Simulation summary

With PET-OMat-S (machine-learned potential), we obtain for the Ca-Mg-In compound Ca<sub>3</sub>Mg<sub>3</sub>In<sub>2</sub> (P-62m, no. 189) a softest optical mode frequency at q = 0 (negative if unstable) of 66.70 1/cm.

Calculations on W substituting for Mo in V2MoAl (P42/mmc) (12.5% W) with optB88-vdW yield an electronic density of states near the Fermi level (within about 0.4 eV) of 1.192 states/eV per atom.

Calculations on a (100) slab of yttrium indium vanadium oxide YInV<sub>2</sub>O<sub>8</sub> (I-4m2, no. 119) (7.0 Å thin film) with HISS yield an ionization potential of 9.1 eV.

Calculations on the Ba-Sr-Mg compound Ba<sub>3</sub>Sr<sub>3</sub>Mg<sub>2</sub> (Immm, no. 71) with PET-OMAD-S (machine-learned potential) yield a heat of formation of 0.0 eV/atom.

With DFT (r2SCAN), we obtain for Al<sub>3</sub>As<sub>5</sub>B<sub>2</sub> (Imm2, no. 44) a calculated energy band gap of 1.0 eV.

With DFT-PBEsol, we obtain for GePb<sub>4</sub>Te<sub>5</sub> (I4, no. 79) a mean atomic volume of 32 Å^3/atom.

With DFT (r2SCAN), we obtain for Ta<sub>Hf</sub> in hafnium chromium boride Hf<sub>2</sub>CrB<sub>6</sub> (P-31m, no. 162) (1/6 substitution) a unit cell dimension a of 5.334 Å, a unit cell dimension c of 3.375 Å, a mean dopant–neighbour distance over the 12 closest atoms of 2.452 Å and a relative change in volume per atom of -0.955 %.

With vdW-DF2, we obtain for a (11-20) slab of Pb<sub>2</sub>SSnTe<sub>2</sub> (P-3m1, no. 164) (8.8 Å thin film) an electron affinity of 3.8 eV.

Calculations on neutral Vac<sub>Si</sub> (next to 3 Hf, 1 Si and 5 Ta) in hafnium tantalum silicide Hf<sub>2</sub>Ta<sub>3</sub>Si<sub>4</sub> (P2<sub>1</sub>/c, no. 14) (supercell size: 36 atoms, reference: pure elements) with DFT-PBEsol yield a formation enthalpy of 2.8 eV.

With DFT-PBEsol, we obtain for the cadmium hafnium tin oxide Cd<sub>4</sub>HfSn<sub>3</sub>O<sub>12</sub> (P-1, no. 2) a mean atomic volume of 12 Å^3/atom.

Calculations on a neutral Au vacancy (site 1 of 2) in Ba6IrPtAu2 (R3) (30-atom cell) with DFT-PBEsol yield an electronic density of states near the Fermi level (within about 0.4 eV) of 0.648 states/eV per atom.

Calculations on Ga substituting for As in Cu3AsS4 (I-42m) (1 in 5) with DFT (r2SCAN) yield a substitution energy E<sub>sub</sub> of -1.9 eV.

With vdW-DF-cx, we obtain for a (11-20) film of KCuTe (about 11 Å thick (on the ordered crystal's own axes)) an electron affinity of 2.8 eV.

Calculations on Co<sub>Cu</sub> in Nb-Cu-Al compound NbCuAl<sub>2</sub> (P4/mmm, no. 123) (1/8 substitution) with hybrid DFT (HSE06) (remark: doubtful: it includes the strain energy of another functional's geometry) yield a substitution energy E<sub>sub</sub> of 0.1 eV.

Calculations on the (110) surface of AgSn4Se5 (I4/m) (13.0 Å film) with DFT (LDA) (remark: doubtful: it includes the strain energy of another functional's geometry) yield a surface energy γ of 0.5 J/m².

With DFT (r2SCAN), we obtain for the hafnium arsenide Hf<sub>2</sub>As (P4/nmm, no. 129) a unit cell dimension a of 3.877 Å, a unit cell dimension c of 7.580 Å, a mass density of 12.59 g/cm^3, an average nearest-neighbor distance of 2.747 Å and a mean bond length at the Hf site for 5-fold coordination of 2.788 Å.

Calculations on Mo2S2SeTe (Pm) with TASK yield a calculated smallest direct gap of 1.501 eV.

With hybrid DFT (HSE06), we obtain for the gold indium telluride AuInTe<sub>2</sub> (P2<sub>1</sub>, no. 4) a calculated width of the largest electronic gap close to E<sub>F</sub> of 0.716 eV and a calculated E<sub>gap</sub> (HOMO-LUMO) of 0.716 eV.

With hybrid DFT (HSE06), we obtain for the tungsten molybdenum carbide WMo<sub>3</sub>C<sub>2</sub> (P2, no. 3) an electronic density of states near the Fermi level (within about 0.4 eV) of 0.432 states/eV per atom.

With DFT (r2SCAN), we obtain for a (10-11) slab of Zn-Al compound Zn<sub>4</sub>Al (R-3m, no. 166) (9.6 Å thin film) an E<sub>vac</sub> − E<sub>F</sub> of 4.2 eV.

Calculations on Pb substituting for Ge in SrRh2SiGe (I4mm) (1 in 5) with r2SCAN+SOC yield a substitution energy E<sub>sub</sub> of 1.2 eV.

With TM, we obtain for neutral Vac<sub>Te</sub> in indium aluminum telluride In<sub>2</sub>AlTe<sub>4</sub> (I-42m, no. 121) (supercell size: 28 atoms, reference: pure elements) (remark: doubtful: it includes the strain energy of another functional's geometry) a formation enthalpy of 1.0 eV.

Calculations on neutral Vac<sub>Ge</sub> in GeRu<sub>2</sub>Sn (P4/mmm, no. 123) (32-atom simulation cell) with hybrid DFT (HSE06) yield an electronic density of states near the Fermi level (within about 0.4 eV) of 0.237 states/eV per atom.

When MgS (Fm-3m) is measured, the volume is 17.61 Å³/atom (diffraction). With MACE-MPA-0+D3(BJ) (machine-learned potential), we obtain for B1 MgS a mean atomic volume of 17 Å^3/atom.

In the lab, KO (Cmce) shows a volume of 19.10 Å³/atom (diffraction). With DFT-PBEsol, we obtain for the potassium oxide KO (Cmce, no. 64) a mean atomic volume of 18 Å^3/atom.

Calculations on the (110) surface of Sr3Mg2 (P4/mmm) (11.8 Å film) with hybrid DFT (HSE06) (remark: doubtful: it includes the strain energy of another functional's geometry) yield a surface energy γ of 0.5 J/m².

Calculations on neutral Vac<sub>Hf</sub> in Hf-Ir-In compound HfIrIn (P-62m, no. 189) (supercell size: 27 atoms, reference: pure elements) with BEEF-vdW (remark: doubtful: it includes the strain energy of another functional's geometry) yield a formation enthalpy of 2.8 eV.

Calculations on a (100) film of MgSnN2 (about 9 Å thick ({10-10} on the underlying hexagonal axes)) with DFT-PBEsol yield a unit cell dimension a of 5.477 Å, a b-axis length of 6.885 Å, an average nearest-neighbor distance of 2.010 Å and a separation of the outermost nuclei along the surface normal of 6.942 Å.

With PET-MAD-S 1.6 (machine-learned potential), we obtain for neutral Vac<sub>Si</sub> (site 1 of 2) in C<sub>2</sub>Ge<sub>2</sub>Si<sub>3</sub>Sn (Fmm2, no. 42) (supercell size: 32 atoms, reference: pure elements) (remark: doubtful: it relaxed to a cell whose proportions differ from the given one's by over 8%) a formation enthalpy of -0.1 eV.

Calculations on Cd substituting for Li in antifluorite Li2S (Fm-3m) (1 in 32) with DFT (r2SCAN) yield a unit cell dimension a of 5.739 Å, a mean dopant–neighbour distance over the 4 closest atoms of 2.719 Å and a relative change in volume per atom of 2.949 %.

Calculations on the (100) surface of DyCu2Si2 (I4/mmm) (5.9 Å film) with DFT (r2SCAN) (remark: doubtful: the cell isn't fully relaxed) yield a net magnetic moment μ of 1.0 μB per atom.

Calculations on Zr<sub>Sc</sub> in scandium niobium silicide Sc<sub>2</sub>NbSi<sub>2</sub> (P4/mbm, no. 127) (1/12 substitution) with DFT-PBEsol yield a substitution energy E<sub>sub</sub> of -0.5 eV.